- FeB-type TiSi, +2% uniaxial strain along [100], other dimensions held: PBE average nearest-neighbor distance 2.494 Å, shortest bond length from Si to its first coordination sphere 2.413 Å, distance from silicon to the furthest atom in its first coordination sphere 2.801 Å
- Ge1 Si3 in P3m1, +1% biaxial strain in the (10-10) plane: GW (G0W0 from PBE) computed lowest direct bandgap 1.154 eV
- yttrium scandium indium nitride (Y2Sc5InN8) in Cmmm, +2.25% shear strain between [010] and [001]: PET-OMat-S (machine-learned potential) strain-induced change in total energy 2.547 meV/atom, shearing stress (τ) 2.877 GPa
- wurtzite LiBr: PBEsol computed energy gap 4.82 eV [experiment: LiBr (Fm-3m): band gap 7.9 eV]
- WC-type VC: PET-MAD-S 1.6 (machine-learned potential) volume per atom 9.0 Å³ per atom [experiment: VC (Fm-3m): volume 9.14 Å³/atom (diffraction)]
- gallium titanium oxide (GaTiO3) in R-3: PBEsol mass density 5.435 g/cm³, average nearest-neighbor distance 1.942 Å, a 5.000 Å, unit-cell edge length c 14.02 Å, average distance from the Ti site to its 6 nearest neighbors 2.038 Å
- scandium lead niobium oxide (ScPb2NbO6) in Pmm2, -0.8% uniaxial strain along [010]: r2SCAN (remark: doubtful) unit-cell edge length c 4.313 Å, shortest bond length from Nb to its first coordination sphere 1.813 Å
- Ge5 P8 Si1 in Pm: SevenNet-0 (machine-learned potential) lowest optical-branch frequency at the BZ center (negative for an imaginary mode) -109.8 cm^-1